Computed values

CO₂ in P6₂22, at 6 GPa / DFT (PBEsol) / cell volume per atom: 8 Å^3/atom [measured: CO2 (Pa-3) at ambient pressure: volume 14.82 Å³/atom (150 K, diffraction)]
ordered Ge₀.₁₂₅Si₀.₈₇₅ in I4̄2m / GFN1-xTB (tight binding) / cell volume per atom: 22 Å^3/atom
Cd₄TeSSe₂ in P3m1, -1.5% isotropic strain within the (0001) plane / Stillinger-Weber (force field) / cell volume per atom: 28 Å^3/atom
SnGeO4 in Pmn21, +1% uniaxial strain along [100] / DFT (PBE) / cell volume per atom: 11 Å^3/atom
Ta2TiC3 in P-3m1, -2.25% biaxial strain in the (11-20) plane / DFT (PBE) / cell volume per atom: 11 Å^3/atom
In5Al3N8 in P3m1, +1.6% biaxial strain in the (0001) plane / DFT (PBE) / cell volume per atom: 14 Å^3/atom
MgHfAs2 in R-3m / DFT (PBE) / cell volume per atom: 21 Å^3/atom
RbCd2AsS in I-4m2 / PBE+D3(BJ)+U / cell volume per atom: 32 Å^3/atom
Ta₃VO₈ in Immm, at 20 GPa / PET-OMat-S (machine-learned potential) / cell volume per atom: 11 Å^3/atom
Ba₂ZrTiO₆ in P4/mmm, at 8 GPa / PET-OMat-S (machine-learned potential) / cell volume per atom: 13 Å^3/atom
cubic SrHfO₃ / DFT-LDA / cell volume per atom: 13 Å^3/atom
MgSnSi₂O₇ in C2 / rigid-ion Morse (force field) / cell volume per atom: 12 Å^3/atom
NbWAsP₃ in Cm, at 4 GPa / PET-OMAD-S (machine-learned potential) / cell volume per atom: 15 Å^3/atom
CdZrN₂ in R3̄m / WC / cell volume per atom: 13 Å^3/atom
IrNi₂Cu₂Al₅ in Cm, +1% isotropic strain within the (001) plane / PET-OMat-S (machine-learned potential) / cell volume per atom: 14 Å^3/atom
Hf₃Nb₂N₅ in R3̄m / DFT (PBEsol) / cell volume per atom: 11 Å^3/atom
InAl3O6 in R3, -2% biaxial strain in the (0001) plane / PBEsol+D3(BJ) / cell volume per atom: 9 Å^3/atom
Nb₂Cr₂CN in P4mm, uniaxial strain ∥ [100]: -1.5% / DFT (r2SCAN) / cell volume per atom: 11 Å^3/atom
ZrGeSi4N8 in I-4 / PET-OMat-S (machine-learned potential) / cell volume per atom: 11 Å^3/atom
Cd2HgTe3 in I-4m2, -1.6% biaxial strain in the (001) plane / DFT (PBEsol) / cell volume per atom: 34 Å^3/atom
InGa5As5Sb in P3m1, +2.4% biaxial strain in the (0001) plane / GFN1-xTB (tight binding) / cell volume per atom: 26 Å^3/atom
La₄Y₂O₉ in C2/m, -0.75% isotropic strain within the (100) plane / DFT (r2SCAN) / cell volume per atom: 15 Å^3/atom
GeSi₂ in Cm, uniaxial strain ∥ [001]: +0.75% / GFN1-xTB (tight binding) / cell volume per atom: 23 Å^3/atom
face-centered cubic Ti / DFT (PBEsol) / cell volume per atom: 17 Å^3/atom [measured: Ti (P63/mmc): volume 17.66 Å³/atom (diffraction)]